We ran optPBE-vdW on the (11-20) surface of ε-indium sulfide (t_film = 9.9 Å) and found that its theoretical lowest direct bandgap is 0.433 eV. Experiment gives bulk In2S3 (β, I41/amd) a smallest direct gap of 2.0 eV (300 K, optical).
When the (010) surface of Ca2CdAs2 (Cmc21) (16.2 Å film) is calculated with HSEsol, the theoretical lowest direct bandgap is 1.199 eV. Experimentally, bulk Ca2CdAs2 (Cmc21) has a band gap of 1.0 eV (UV/vis absorption).